We ran DFT-PBE on trigonal ScCuTe<sub>2</sub> (P3m1) (+2% strain along [11-20], no Poisson relaxation) (remark: without LO-TO splitting) and found that its top optical phonon is 212 cm-1.
When SiGe (Pmma) (-2% biaxial strain in the (010) plane) is calculated with DFT-PBE (remark: without LO-TO splitting), the top optical phonon is 496 cm-1. In experiments on Si0.5Ge0.5 (diamond-type random alloy, Fd-3m), the highest zone-centre phonon is 490 cm⁻¹ (film, 300 K, Raman scattering).
When rutile (titania) ((001) in-plane biaxial strain of -1%) is calculated with GFN1-xTB (tight binding) (remark: without LO-TO splitting), the top optical phonon is 690 cm-1. When unstrained TiO2 (rutile, P42/mnm) is measured, the highest zone-centre phonon is 826 cm⁻¹ (Raman).
When tetragonal strontium titanium oxide (P4mm) is calculated with DFT-PBEsol (remark: without LO-TO splitting), the top optical phonon is 543 cm-1. When SrTiO3 (cubic perovskite, Pm-3m) is measured, the highest zone-centre phonon is 546 cm⁻¹ (earlier experimental reports).
When hcp magnesium metal (under uniaxial strain of +2.25% in the [11-20] direction) is calculated with LAK (remark: without LO-TO splitting), the top optical phonon is 271 cm-1. In experiments on unstrained Mg (hcp, P63/mmc), the highest zone-centre phonon is 7.23 THz (290 K, Γ3+ mode, from force-constant fit to measured phonon data).
We ran MACE-MPA-0 (machine-learned potential) on tetragonal Ca<sub>2</sub>HfSnO<sub>6</sub> (P4/mmm) (remark: without LO-TO splitting) and found that its top optical phonon is 805 cm-1.
We ran rigid-ion Morse (force field) on BaCaZr2O6 (P4/mmm) (remark: without LO-TO splitting) and found that its top optical phonon is 923 cm-1.
We ran PET-OMat-S (machine-learned potential) on monoclinic Co<sub>2</sub>Ni<sub>2</sub>SiGe (Pm) (remark: without LO-TO splitting) and found that its top optical phonon is 387 cm-1.
When cubic SnSi<sub>7</sub> (P-43m) ((001) in-plane biaxial strain of -0.5%) is calculated with AM05 (remark: without LO-TO splitting), the top optical phonon is 477 cm-1.
When a sheet of BN is calculated with DFT (LDA) (remark: without LO-TO splitting), the top optical phonon is 1392 cm-1.
When rhombohedral yttrium orthocobaltite (R3c) is calculated with SevenNet-0 (machine-learned potential) (remark: without LO-TO splitting), the top optical phonon is 437 cm-1.
When trigonal TaSi<sub>3</sub>C<sub>2</sub>Ge<sub>2</sub> (P3m1) is calculated with PET-MAD-S 1.6 (machine-learned potential) (remark: without LO-TO splitting), the top optical phonon is 875 cm-1.
We ran vdW-DF on Zn2AsBr (R3m) (remark: without LO-TO splitting) and found that its top optical phonon is 235 cm-1.
When cubic nickel disilicide (Fm-3m) ((001) in-plane biaxial strain of -1.2%) is calculated with MACE-MPA-0 (machine-learned potential) (remark: without LO-TO splitting), the top optical phonon is 282 cm-1.
We ran DFT-PBEsol on monoclinic YSc<sub>2</sub>InN<sub>4</sub> (P2/m) (+1.5% [100]/[010] shear strain) (remark: without LO-TO splitting) and found that its top optical phonon is 612 cm-1.
When Pb2LaNbO6 (P4/mmm) is calculated with MACE-MPA-0 (machine-learned potential) (remark: without LO-TO splitting), the top optical phonon is 745 cm-1.
When monoclinic W<sub>3</sub>Zr<sub>4</sub>MoSi<sub>8</sub> (Pm) is calculated with MACE-MPA-0 (machine-learned potential) (remark: without LO-TO splitting), the top optical phonon is 440 cm-1.
When TaMo (Pm-3m) is calculated with AM05 (remark: without LO-TO splitting), the top optical phonon is 230 cm-1.
When Al3GaN4 (Pm-3m) (at 12 GPa) is calculated with DFT-PBEsol (remark: without LO-TO splitting), the top optical phonon is 719 cm-1.
When C15 ScAl<sub>2</sub> is calculated with DFT-PBE (remark: without LO-TO splitting), the top optical phonon is 458 cm-1.
When cubic NiPtAgAl (F-43m) is calculated with DFT-PBEsol (remark: without LO-TO splitting), the top optical phonon is 246 cm-1.
When HfZrTi2Si4 (Pm) is calculated with SevenNet-l3i5 (machine-learned potential) (remark: without LO-TO splitting), the top optical phonon is 415 cm-1.
When tetragonal BaMnSbBi (I4/mmm) is calculated with PET-OMat-S (machine-learned potential) (remark: without LO-TO splitting), the top optical phonon is 189 cm-1.
We ran DFT-PBE on fluorite-type magnesium difluoride (remark: without LO-TO splitting) and found that its top optical phonon is 384 cm-1. Experiment gives MgF2 (rutile, P42/mnm) a highest zone-centre phonon of 511.2 cm⁻¹ (single crystal, 300 K, Raman spectroscopy).